Relaxed structures from a DFT study of Sr on Mo's site in MoS2 (P63/mmc)

They can include metastable forms and reference structures, such as a clean host or a free molecule. Learned potentials proposed many of the starting structures, and made any amorphous part.

A periodic cell (Mo17S36Sr, charge -1, net moment 1 μB), relaxed in HSE06:
54
Lattice="9.5196 0 0 4.7598 8.2442 0 0 0 12.4361" pbc="T T T"
S 1.836 0.76 1.477
S 7.695 0.779 1.479
S 4.762 0.892 1.538
S 9.514 3.98 1.475
S 7.961 6.435 1.535
S 11.089 6.434 1.541
S 3.146 3.65 1.599
S 6.371 3.651 1.599
S 4.76 6.426 1.595
Mo 3.254 1.761 3.106
Mo 6.26 1.772 3.106
Sr 9.519 1.848 3.102
Mo 4.757 4.572 3.106
Mo 7.93 4.704 3.107
Mo 11.093 4.69 3.106
Mo 6.434 7.266 3.104
Mo 9.518 7.33 3.106
Mo 12.612 7.279 3.105
S 3.147 3.649 4.613
S 6.37 3.651 4.612
S 4.762 6.426 4.615
S 1.835 0.761 4.73
S 7.697 0.78 4.73
S 4.762 0.891 4.674
S 9.514 3.975 4.737
S 7.96 6.435 4.676
S 11.09 6.433 4.67
S 3.175 1.833 7.79
S 6.346 1.833 7.79
S 9.521 1.833 7.788
S 4.76 4.58 7.787
S 7.931 4.581 7.79
S 11.109 4.581 7.789
S 6.346 7.327 7.791
S 9.521 7.33 7.79
S 12.694 7.329 7.789
Mo 1.592 0.92 9.325
Mo 4.764 0.921 9.324
Mo 7.938 0.92 9.324
Mo 3.178 3.668 9.324
Mo 6.349 3.668 9.324
Mo 9.524 3.669 9.323
Mo 4.764 6.415 9.324
Mo 7.936 6.415 9.324
Mo 11.112 6.416 9.323
S 3.175 1.833 10.859
S 6.347 1.833 10.859
S 9.521 1.833 10.86
S 4.76 4.58 10.86
S 7.932 4.581 10.856
S 11.109 4.582 10.857
S 6.346 7.327 10.858
S 9.521 7.328 10.858
S 12.694 7.328 10.858

A periodic cell (Mo17S36Sr, charge -2), relaxed in HSE06 with forces of up to 0.14 eV/Å left:
54
Lattice="9.5196 0 0 4.7598 8.2442 0 0 0 12.4361" pbc="T T T"
S 1.82 0.778 1.483
S 7.682 0.771 1.469
S 9.518 3.936 1.492
S 7.963 6.428 1.545
S 11.085 6.414 1.549
S 4.751 0.906 1.553
S 3.175 3.668 1.595
S 6.369 3.658 1.595
S 4.762 6.444 1.596
Mo 3.231 1.795 3.104
Mo 6.269 1.792 3.105
Sr 9.497 1.812 3.101
Mo 4.771 4.591 3.105
Mo 7.945 4.68 3.106
Mo 11.1 4.654 3.106
Mo 6.441 7.287 3.103
Mo 9.517 7.326 3.105
Mo 12.611 7.279 3.104
S 3.176 3.667 4.615
S 6.367 3.657 4.615
S 4.764 6.444 4.613
S 1.819 0.778 4.72
S 7.686 0.772 4.738
S 4.752 0.905 4.658
S 9.517 3.93 4.72
S 7.961 6.429 4.666
S 11.088 6.413 4.661
S 3.176 1.834 7.787
S 6.347 1.833 7.787
S 9.521 1.833 7.787
S 4.761 4.582 7.786
S 7.933 4.582 7.787
S 11.108 4.582 7.785
S 6.348 7.329 7.788
S 9.522 7.331 7.787
S 12.693 7.33 7.786
Mo 1.593 0.92 9.325
Mo 4.764 0.922 9.325
Mo 7.936 0.92 9.325
Mo 3.178 3.668 9.325
Mo 6.35 3.668 9.325
Mo 9.524 3.671 9.324
Mo 4.764 6.416 9.324
Mo 7.936 6.416 9.325
Mo 11.112 6.415 9.325
S 3.175 1.833 10.864
S 6.347 1.832 10.864
S 9.521 1.834 10.862
S 4.762 4.581 10.864
S 7.934 4.582 10.861
S 11.109 4.582 10.862
S 6.348 7.329 10.863
S 9.522 7.329 10.863
S 12.694 7.329 10.863

A periodic cell (Mo17S36Sr, charge -3, net moment 1 μB), relaxed in HSE06 with forces of up to 0.15 eV/Å left:
54
Lattice="9.5196 0 0 4.7598 8.2442 0 0 0 12.4361" pbc="T T T"
S 1.813 0.787 1.468
S 7.696 0.782 1.455
S 4.756 0.903 1.543
S 9.519 3.925 1.473
S 7.958 6.427 1.55
S 11.088 6.42 1.544
S 3.169 3.664 1.597
S 6.366 3.659 1.595
S 4.763 6.44 1.599
Mo 3.238 1.789 3.105
Mo 6.266 1.791 3.104
Sr 9.501 1.816 3.103
Mo 4.768 4.588 3.105
Mo 7.942 4.672 3.104
Mo 11.098 4.659 3.105
Mo 6.432 7.289 3.105
Mo 9.519 7.329 3.105
Mo 12.613 7.279 3.106
S 3.17 3.664 4.612
S 6.367 3.658 4.612
S 4.763 6.439 4.614
S 1.812 0.787 4.74
S 4.757 0.902 4.667
S 9.519 3.921 4.736
S 7.958 6.427 4.66
S 11.089 6.418 4.666
S 7.698 0.781 4.753
S 3.176 1.833 7.785
S 6.347 1.832 7.785
S 9.521 1.834 7.784
S 4.762 4.583 7.781
S 7.933 4.581 7.785
S 11.108 4.582 7.784
S 6.346 7.329 7.786
S 9.521 7.331 7.784
S 12.694 7.332 7.782
Mo 1.592 0.92 9.324
Mo 4.764 0.921 9.325
Mo 7.937 0.92 9.325
Mo 3.179 3.669 9.325
Mo 6.348 3.667 9.324
Mo 9.524 3.67 9.325
Mo 4.762 6.415 9.325
Mo 7.936 6.416 9.325
Mo 11.112 6.416 9.324
S 3.175 1.833 10.866
S 6.349 1.832 10.867
S 9.522 1.833 10.865
S 4.763 4.581 10.869
S 7.932 4.58 10.863
S 11.109 4.582 10.863
S 6.346 7.329 10.864
S 9.522 7.329 10.865
S 12.694 7.33 10.864

A periodic cell (Mo17S36Sr, charge -4), relaxed in HSE06:
54
Lattice="9.5196 0 0 4.7598 8.2442 0 0 0 12.4361" pbc="T T T"
S 1.784 0.789 1.474
S 7.704 0.788 1.46
S 4.746 0.893 1.546
S 9.506 3.901 1.472
S 3.144 3.649 1.609
S 6.341 3.65 1.603
S 4.745 6.422 1.61
S 7.93 6.415 1.57
S 11.078 6.419 1.551
Mo 3.231 1.774 3.116
Mo 6.246 1.787 3.112
Sr 9.489 1.811 3.137
Mo 4.743 4.572 3.114
Mo 7.915 4.645 3.112
Mo 11.082 4.657 3.113
Mo 6.393 7.278 3.118
Mo 9.505 7.322 3.113
Mo 12.604 7.265 3.118
S 3.144 3.65 4.62
S 6.345 3.65 4.619
S 4.744 6.418 4.626
S 4.75 0.89 4.679
S 7.933 6.412 4.657
S 11.076 6.416 4.675
S 1.802 0.778 4.774
S 7.687 0.774 4.783
S 9.506 3.921 4.767
S 3.177 1.832 7.791
S 6.348 1.833 7.791
S 9.522 1.835 7.784
S 4.764 4.585 7.783
S 7.931 4.58 7.792
S 11.109 4.582 7.791
S 6.343 7.328 7.792
S 9.52 7.331 7.79
S 12.696 7.333 7.786
Mo 1.588 0.92 9.328
Mo 4.766 0.92 9.333
Mo 7.942 0.921 9.329
Mo 3.184 3.67 9.329
Mo 6.347 3.665 9.329
Mo 9.524 3.667 9.33
Mo 4.761 6.416 9.331
Mo 7.933 6.416 9.329
Mo 11.113 6.419 9.327
S 3.174 1.833 10.87
S 6.352 1.831 10.872
S 9.523 1.833 10.873
S 4.765 4.583 10.875
S 7.93 4.579 10.866
S 11.109 4.583 10.866
S 6.344 7.33 10.868
S 9.522 7.328 10.869
S 12.695 7.33 10.868

A periodic cell (Mo17S36Sr, charge -2, net moment 2 μB), relaxed in HSE06 with forces of up to 0.12 eV/Å left:
54
Lattice="9.5196 0 0 4.7598 8.2442 0 0 0 12.4361" pbc="T T T"
S 1.838 0.771 1.46
S 7.711 0.79 1.476
S 4.772 0.891 1.532
S 9.518 3.966 1.461
S 7.954 6.432 1.542
S 11.091 6.443 1.535
S 3.134 3.643 1.608
S 6.361 3.656 1.6
S 4.758 6.421 1.597
Mo 3.264 1.748 3.106
Mo 6.264 1.782 3.105
Sr 9.538 1.845 3.103
Mo 4.75 4.571 3.106
Mo 7.921 4.689 3.106
Mo 11.081 4.704 3.105
Mo 6.419 7.261 3.105
Mo 9.523 7.333 3.106
Mo 12.621 7.278 3.106
S 3.134 3.643 4.603
S 6.361 3.655 4.61
S 4.759 6.421 4.614
S 1.837 0.771 4.749
S 7.713 0.79 4.733
S 4.773 0.89 4.679
S 9.518 3.963 4.75
S 7.954 6.431 4.669
S 11.092 6.441 4.676
S 3.175 1.833 7.789
S 6.347 1.833 7.788
S 9.521 1.833 7.786
S 4.76 4.581 7.785
S 7.931 4.581 7.789
S 11.108 4.581 7.788
S 6.345 7.328 7.789
S 9.519 7.33 7.789
S 12.694 7.33 7.787
Mo 1.591 0.92 9.324
Mo 4.764 0.921 9.325
Mo 7.938 0.92 9.324
Mo 3.178 3.668 9.324
Mo 6.349 3.667 9.324
Mo 9.524 3.669 9.324
Mo 4.763 6.415 9.324
Mo 7.935 6.415 9.324
Mo 11.111 6.416 9.323
S 3.175 1.833 10.86
S 6.348 1.832 10.861
S 9.521 1.833 10.861
S 4.76 4.58 10.862
S 7.931 4.58 10.858
S 11.109 4.582 10.859
S 6.345 7.327 10.859
S 9.521 7.327 10.859
S 12.694 7.328 10.859

A periodic cell (Mo17S36Sr, charge -1, net moment 3 μB), relaxed in HSE06:
54
Lattice="9.5196 0 0 4.7598 8.2442 0 0 0 12.4361" pbc="T T T"
S 1.834 0.774 1.463
S 7.694 0.78 1.46
S 4.764 0.892 1.54
S 9.519 3.955 1.465
S 7.957 6.429 1.546
S 11.086 6.432 1.54
S 3.155 3.655 1.595
S 6.366 3.655 1.597
S 4.76 6.437 1.599
Mo 3.255 1.774 3.106
Mo 6.258 1.774 3.105
Sr 9.514 1.829 3.103
Mo 4.755 4.577 3.106
Mo 7.939 4.68 3.106
Mo 11.096 4.68 3.105
Mo 6.437 7.283 3.105
Mo 9.52 7.329 3.106
Mo 12.597 7.281 3.106
S 3.155 3.655 4.616
S 6.367 3.655 4.613
S 4.761 6.437 4.612
S 1.833 0.774 4.746
S 7.696 0.78 4.75
S 4.765 0.891 4.672
S 9.52 3.951 4.745
S 7.958 6.428 4.666
S 11.086 6.43 4.671
S 3.176 1.833 7.79
S 6.347 1.833 7.79
S 9.521 1.833 7.788
S 4.761 4.581 7.787
S 7.932 4.581 7.79
S 11.109 4.581 7.789
S 6.346 7.328 7.791
S 9.519 7.329 7.79
S 12.695 7.329 7.789
Mo 1.592 0.92 9.324
Mo 4.765 0.921 9.324
Mo 7.938 0.921 9.324
Mo 3.179 3.669 9.324
Mo 6.349 3.668 9.324
Mo 9.524 3.669 9.323
Mo 4.764 6.415 9.324
Mo 7.936 6.415 9.324
Mo 11.112 6.416 9.323
S 3.175 1.834 10.859
S 6.348 1.834 10.859
S 9.521 1.834 10.86
S 4.761 4.581 10.861
S 7.932 4.581 10.857
S 11.109 4.582 10.857
S 6.346 7.327 10.858
S 9.52 7.328 10.857
S 12.694 7.328 10.858

A periodic cell (Mo17S36Sr), relaxed in DD-RSH-CAM with forces of up to 0.12 eV/Å left:
54
Lattice="9.5196 0 0 4.7598 8.2442 0 0 0 12.4361" pbc="T T T"
S 1.963 0.664 1.424
S 7.614 0.73 1.428
S 9.495 4.125 1.427
S 4.768 0.88 1.554
S 3.067 3.603 1.641
S 6.341 3.657 1.603
S 4.75 6.398 1.601
S 7.977 6.441 1.554
S 11.08 6.442 1.555
Sr 9.569 1.863 2.77
Mo 6.265 1.774 3.115
Mo 4.72 4.549 3.125
Mo 7.9 4.705 3.093
Mo 6.431 7.234 3.09
Mo 9.528 7.334 3.142
Mo 12.613 7.28 3.111
Mo 3.285 1.716 3.159
Mo 11.066 4.737 3.156
S 7.817 0.847 4.633
S 3.107 3.627 4.647
S 6.358 3.659 4.62
S 4.761 6.414 4.62
S 1.776 0.799 4.664
S 4.803 0.888 4.726
S 9.516 3.894 4.668
S 7.946 6.422 4.707
S 11.107 6.464 4.721
S 3.172 1.828 7.779
S 6.349 1.829 7.779
S 9.52 1.831 7.784
S 4.759 4.578 7.774
S 7.934 4.578 7.78
S 11.103 4.579 7.778
S 6.346 7.33 7.781
S 9.521 7.329 7.78
S 12.693 7.331 7.779
Mo 1.591 0.919 9.318
Mo 4.765 0.92 9.312
Mo 7.938 0.919 9.317
Mo 3.177 3.667 9.307
Mo 6.349 3.667 9.31
Mo 9.524 3.669 9.316
Mo 4.763 6.413 9.309
Mo 7.936 6.415 9.311
Mo 11.111 6.415 9.311
S 3.178 1.835 10.844
S 6.344 1.834 10.846
S 4.758 4.578 10.844
S 7.927 4.581 10.843
S 11.112 4.582 10.843
S 6.344 7.321 10.844
S 9.521 7.327 10.845
S 12.694 7.323 10.845
S 9.52 1.833 10.854

A periodic cell (Mo17S36Sr, charge -1, net moment 1 μB), relaxed in DD-RSH-CAM:
54
Lattice="9.5196 0 0 4.7598 8.2442 0 0 0 12.4361" pbc="T T T"
S 1.837 0.76 1.475
S 7.694 0.779 1.476
S 4.762 0.893 1.539
S 9.514 3.982 1.473
S 7.961 6.435 1.536
S 11.09 6.434 1.542
S 3.146 3.65 1.599
S 6.371 3.652 1.599
S 4.76 6.426 1.595
Mo 3.253 1.76 3.106
Mo 6.262 1.772 3.106
Sr 9.519 1.848 3.102
Mo 4.757 4.571 3.106
Mo 7.93 4.704 3.107
Mo 11.092 4.69 3.106
Mo 6.433 7.267 3.104
Mo 9.518 7.329 3.106
Mo 12.613 7.28 3.105
S 3.147 3.649 4.612
S 6.37 3.651 4.612
S 4.762 6.426 4.615
S 1.836 0.76 4.732
S 7.697 0.779 4.732
S 4.763 0.891 4.673
S 9.514 3.977 4.739
S 7.96 6.435 4.676
S 11.091 6.433 4.67
S 3.175 1.833 7.79
S 6.346 1.833 7.79
S 9.521 1.833 7.788
S 4.76 4.58 7.788
S 7.931 4.581 7.79
S 11.109 4.581 7.789
S 6.346 7.327 7.791
S 9.52 7.33 7.79
S 12.694 7.329 7.789
Mo 1.592 0.92 9.325
Mo 4.764 0.921 9.324
Mo 7.938 0.92 9.324
Mo 3.179 3.668 9.324
Mo 6.349 3.668 9.324
Mo 9.524 3.669 9.323
Mo 4.764 6.415 9.323
Mo 7.936 6.415 9.324
Mo 11.112 6.416 9.323
S 3.175 1.833 10.859
S 6.347 1.832 10.859
S 9.521 1.833 10.86
S 4.76 4.58 10.86
S 7.932 4.58 10.856
S 11.109 4.581 10.857
S 6.346 7.327 10.858
S 9.521 7.328 10.858
S 12.694 7.328 10.858

A periodic cell (Mo17S36Sr, charge -2), relaxed in DD-RSH-CAM with forces of up to 0.13 eV/Å left:
54
Lattice="9.5196 0 0 4.7598 8.2442 0 0 0 12.4361" pbc="T T T"
S 1.821 0.779 1.484
S 7.682 0.772 1.47
S 9.518 3.936 1.492
S 7.963 6.428 1.545
S 11.086 6.414 1.55
S 4.752 0.906 1.554
S 3.175 3.668 1.595
S 6.369 3.658 1.595
S 4.762 6.444 1.596
Mo 3.231 1.795 3.104
Mo 6.269 1.792 3.105
Sr 9.497 1.812 3.101
Mo 4.771 4.591 3.105
Mo 7.945 4.68 3.106
Mo 11.1 4.653 3.106
Mo 6.441 7.287 3.103
Mo 9.517 7.326 3.105
Mo 12.611 7.279 3.104
S 3.176 3.667 4.615
S 6.368 3.657 4.614
S 4.764 6.444 4.613
S 1.819 0.778 4.72
S 7.686 0.772 4.737
S 4.752 0.905 4.657
S 9.517 3.93 4.72
S 7.961 6.429 4.665
S 11.088 6.413 4.661
S 3.176 1.834 7.787
S 6.347 1.833 7.787
S 9.521 1.833 7.788
S 4.761 4.582 7.786
S 7.933 4.582 7.787
S 11.108 4.582 7.786
S 6.348 7.329 7.788
S 9.521 7.331 7.787
S 12.693 7.33 7.786
Mo 1.593 0.92 9.325
Mo 4.764 0.922 9.325
Mo 7.936 0.92 9.325
Mo 3.178 3.668 9.325
Mo 6.35 3.668 9.325
Mo 9.524 3.671 9.324
Mo 4.764 6.416 9.324
Mo 7.936 6.416 9.325
Mo 11.112 6.415 9.325
S 3.175 1.833 10.863
S 6.347 1.832 10.863
S 9.521 1.834 10.861
S 4.761 4.581 10.863
S 7.934 4.581 10.861
S 11.109 4.582 10.862
S 6.348 7.329 10.862
S 9.522 7.329 10.862
S 12.694 7.329 10.862

A periodic cell (Mo17S36Sr, charge -3, net moment 1 μB), relaxed in DD-RSH-CAM with forces of up to 0.11 eV/Å left:
54
Lattice="9.5196 0 0 4.7598 8.2442 0 0 0 12.4361" pbc="T T T"
S 1.813 0.788 1.468
S 7.696 0.782 1.456
S 4.756 0.903 1.543
S 9.52 3.925 1.473
S 11.088 6.42 1.544
S 3.17 3.664 1.597
S 6.367 3.659 1.595
S 4.763 6.44 1.599
S 7.958 6.427 1.55
Mo 3.238 1.789 3.105
Mo 6.266 1.791 3.104
Sr 9.501 1.816 3.103
Mo 4.767 4.588 3.105
Mo 7.942 4.672 3.104
Mo 11.098 4.659 3.105
Mo 6.432 7.289 3.105
Mo 9.518 7.328 3.105
Mo 12.613 7.279 3.106
S 3.17 3.664 4.612
S 6.367 3.658 4.611
S 4.764 6.439 4.614
S 1.813 0.787 4.739
S 4.757 0.902 4.667
S 9.519 3.922 4.736
S 7.958 6.427 4.66
S 11.089 6.418 4.666
S 7.698 0.781 4.752
S 3.176 1.833 7.786
S 6.347 1.832 7.785
S 9.521 1.834 7.785
S 4.762 4.583 7.781
S 7.933 4.581 7.786
S 11.108 4.582 7.784
S 6.346 7.329 7.787
S 9.521 7.331 7.785
S 12.694 7.332 7.783
Mo 1.592 0.92 9.324
Mo 4.764 0.921 9.325
Mo 7.937 0.92 9.325
Mo 3.18 3.669 9.325
Mo 6.348 3.667 9.324
Mo 9.524 3.67 9.325
Mo 4.762 6.415 9.325
Mo 7.936 6.416 9.325
Mo 11.112 6.416 9.324
S 3.175 1.833 10.866
S 6.349 1.831 10.867
S 9.521 1.833 10.864
S 4.763 4.581 10.868
S 7.932 4.58 10.862
S 11.109 4.582 10.863
S 6.346 7.329 10.864
S 9.522 7.329 10.865
S 12.694 7.33 10.864

A periodic cell (Mo17S36Sr, charge -4), relaxed in DD-RSH-CAM:
54
Lattice="9.5196 0 0 4.7598 8.2442 0 0 0 12.4361" pbc="T T T"
S 1.785 0.788 1.474
S 7.702 0.787 1.46
S 4.747 0.893 1.546
S 9.506 3.903 1.472
S 3.144 3.649 1.61
S 6.342 3.65 1.604
S 4.745 6.423 1.612
S 7.93 6.415 1.57
S 11.078 6.42 1.551
Mo 3.23 1.772 3.116
Mo 6.246 1.784 3.111
Sr 9.489 1.81 3.138
Mo 4.743 4.573 3.114
Mo 7.917 4.647 3.112
Mo 11.08 4.659 3.112
Mo 6.395 7.279 3.118
Mo 9.505 7.322 3.113
Mo 12.602 7.267 3.118
S 3.143 3.649 4.618
S 6.346 3.65 4.617
S 4.744 6.419 4.625
S 4.75 0.89 4.678
S 7.934 6.412 4.656
S 11.076 6.417 4.675
S 1.805 0.777 4.774
S 7.685 0.773 4.785
S 9.506 3.924 4.767
S 3.177 1.832 7.792
S 6.348 1.832 7.791
S 9.522 1.835 7.785
S 4.765 4.585 7.783
S 7.931 4.579 7.792
S 11.109 4.582 7.792
S 6.342 7.327 7.792
S 9.52 7.33 7.791
S 12.696 7.333 7.786
Mo 1.587 0.919 9.328
Mo 4.766 0.92 9.333
Mo 7.942 0.921 9.329
Mo 3.185 3.67 9.329
Mo 6.346 3.665 9.329
Mo 9.524 3.667 9.33
Mo 4.76 6.416 9.331
Mo 7.933 6.416 9.329
Mo 11.114 6.419 9.327
S 3.174 1.833 10.87
S 6.352 1.831 10.872
S 9.523 1.833 10.873
S 4.766 4.583 10.875
S 7.93 4.579 10.865
S 11.109 4.583 10.865
S 6.344 7.33 10.868
S 9.522 7.328 10.869
S 12.694 7.33 10.868

A periodic cell (Mo17S36Sr, charge -2, net moment 2 μB), relaxed in DD-RSH-CAM with forces of up to 0.10 eV/Å left:
54
Lattice="9.5196 0 0 4.7598 8.2442 0 0 0 12.4361" pbc="T T T"
S 1.839 0.77 1.458
S 7.71 0.79 1.474
S 4.772 0.891 1.533
S 9.518 3.967 1.46
S 7.954 6.432 1.543
S 11.091 6.443 1.536
S 3.133 3.642 1.608
S 6.361 3.656 1.6
S 4.758 6.422 1.598
Mo 3.264 1.746 3.106
Mo 6.266 1.782 3.105
Sr 9.538 1.845 3.103
Mo 4.749 4.57 3.106
Mo 7.921 4.688 3.106
Mo 11.079 4.704 3.105
Mo 6.42 7.263 3.105
Mo 9.522 7.333 3.106
Mo 12.62 7.279 3.106
S 3.133 3.643 4.603
S 6.361 3.655 4.61
S 4.759 6.422 4.614
S 7.713 0.789 4.735
S 4.773 0.89 4.678
S 7.954 6.431 4.668
S 11.092 6.442 4.675
S 1.839 0.77 4.75
S 9.518 3.964 4.751
S 3.175 1.833 7.789
S 6.347 1.833 7.789
S 9.521 1.833 7.787
S 4.76 4.581 7.785
S 7.931 4.58 7.789
S 11.108 4.581 7.788
S 6.345 7.328 7.79
S 9.519 7.33 7.789
S 12.694 7.33 7.787
Mo 1.591 0.92 9.324
Mo 4.764 0.921 9.325
Mo 7.938 0.92 9.324
Mo 3.178 3.668 9.324
Mo 6.349 3.667 9.324
Mo 9.524 3.669 9.324
Mo 4.763 6.415 9.324
Mo 7.935 6.415 9.324
Mo 11.112 6.416 9.323
S 3.174 1.833 10.86
S 6.348 1.832 10.861
S 9.521 1.833 10.861
S 4.76 4.58 10.862
S 7.931 4.58 10.858
S 11.109 4.582 10.858
S 6.345 7.327 10.859
S 9.52 7.327 10.859
S 12.694 7.328 10.859

A periodic cell (Mo17S36Sr, charge -1, net moment 3 μB), relaxed in DD-RSH-CAM:
54
Lattice="9.5196 0 0 4.7598 8.2442 0 0 0 12.4361" pbc="T T T"
S 1.835 0.774 1.462
S 7.693 0.78 1.458
S 4.764 0.892 1.54
S 9.519 3.956 1.464
S 7.957 6.429 1.546
S 11.086 6.432 1.541
S 3.155 3.655 1.595
S 6.367 3.655 1.598
S 4.76 6.438 1.6
Mo 3.254 1.773 3.106
Mo 6.258 1.774 3.105
Sr 9.514 1.829 3.103
Mo 4.755 4.577 3.106
Mo 7.939 4.68 3.106
Mo 11.095 4.68 3.105
Mo 6.437 7.284 3.105
Mo 9.52 7.329 3.106
Mo 12.597 7.282 3.106
S 3.155 3.655 4.616
S 6.367 3.655 4.612
S 4.761 6.437 4.612
S 1.834 0.774 4.747
S 4.765 0.891 4.672
S 9.52 3.953 4.747
S 7.958 6.428 4.665
S 11.087 6.431 4.671
S 7.695 0.779 4.751
S 3.175 1.833 7.791
S 6.346 1.833 7.79
S 9.521 1.833 7.788
S 4.761 4.581 7.787
S 7.931 4.581 7.79
S 11.109 4.581 7.789
S 6.346 7.328 7.791
S 9.519 7.329 7.791
S 12.694 7.329 7.789
Mo 1.592 0.92 9.324
Mo 4.765 0.921 9.324
Mo 7.938 0.921 9.324
Mo 3.179 3.669 9.324
Mo 6.349 3.668 9.324
Mo 9.524 3.669 9.323
Mo 4.764 6.415 9.324
Mo 7.936 6.415 9.324
Mo 11.112 6.416 9.323
S 3.175 1.834 10.858
S 6.348 1.833 10.858
S 9.521 1.833 10.86
S 4.761 4.581 10.86
S 7.932 4.58 10.856
S 11.109 4.582 10.857
S 6.346 7.327 10.858
S 9.52 7.328 10.857
S 12.694 7.328 10.857
